Formula	Symmetry	Case	Method	Volume [Å³ per atom]	experiment
orthorhombic Hf2ZrRh6Ga3	Immm, No. 71	-	HSE	15.3	-
monoclinic La2HfZrO7	Cm, No. 8	at 15 GPa	r²SCAN	12.6	-
hcp Cu	P6_3/mmc, No. 194	-	GGA-PBEsol	11.4	Cu (Fm-3m): volume 11.83 Å³/atom (diffraction)
orthorhombic Pd4Ni	Fmmm, No. 69	-	EAM (force field)	14.1	-
GaAl5N6	P3m1	-1% uniaxial strain along [0001]	GGA-PBEsol	10.6	-
tetragonal GaB2N2P	I-4m2, No. 119	-	TM	9.6	-
Cs2LiInCl6	Fm-3m	at 1 GPa	HSE	27.0	Cs2LiInCl6 (R-3m) at ambient pressure: volume 28.02 Å³/atom (diffraction)
rhombohedral ordered Sn0.4Ge0.2Si0.4	R-3m, No. 166	-	GGA-PBEsol	25.9	-